DFT results

DFT (PBEsol) predicts that C6 Si5 Sn1 [P3m1] (-1% uniaxial deformation along [1-100]) has a hole effective mass (harmonic mean over directions) of 0.599 m₀, a strain-induced change in total energy of 1.444 meV atom⁻¹ and a σ_uniaxial (tensile > 0) of -4.043 GPa.

DFT (LDA) predicts that Sc3InAl2N6 (scandium indium aluminum nitride) [Cm] (+0.75% equibiaxial strain in (001)) has a me* of 0.48 m₀.

GW (G₀W₀@PBE) gives CsPbI3 [Pm-3m] (at 2 GPa) a calculated Eg of 1.69 eV.

DFT (LDA) predicts that Mn3InO6 (manganese indium oxide) [R3] (remark: not the ground state; doubtful: it includes the strain energy of another functional's geometry) has a heat of formation of -1.86 eV atom⁻¹.

DFT (PBE) predicts that SrSnTi2Se6 (strontium tin titanium selenide) [P4/mmm] (at 6 gigapascals) has a volume per atom of 23.2 A^3/atom.

As measured, PbO (phase not stated) has a formation enthalpy of -217.86 kJ/mol, or -1.129 eV/atom (298 K). DFT (LDA) predicts that PbO [Cmce] (remark: doubtful: it includes the strain energy of another functional's geometry) has a heat of formation of -1.17 eV atom⁻¹.

PET-OMAD-S (machine-learned potential) gives CuAsO2 [Immm] (at 4 GPa) a volume per atom of 13.7 A^3/atom.

DFT (LDA) predicts that Al4 As1 P3 [I-42m] (+1% equibiaxial strain in (001)) (remark: doubtful) has a me* of 0.30 m₀.

As measured, unstrained BaTe (Fm-3m) has a volume of 42.62 Å³/atom (diffraction). PET-OMat-S (machine-learned potential) predicts that rock-salt barium telluride (-1.2% uniaxial deformation along [001]) has a volume per atom of 44.2 A^3/atom.

DFT (PBEsol) gives LaScGa2O6 [I-42m] a hole effective mass (harmonic mean over directions) of 1.022 m₀.

DFT (r2SCAN) gives MgZn3O4 (magnesium zinc oxide) [P3m1] (+0.5% equibiaxial strain in (0001)) a strain-induced change in total energy of 0.408 meV atom⁻¹ and an avg. in-plane stress (+ = tension) of 1.171 GPa.

DFT (PBEsol) gives TiMoSi4 (titanium molybdenum silicide) [Amm2] a volume per atom of 13.9 A^3/atom.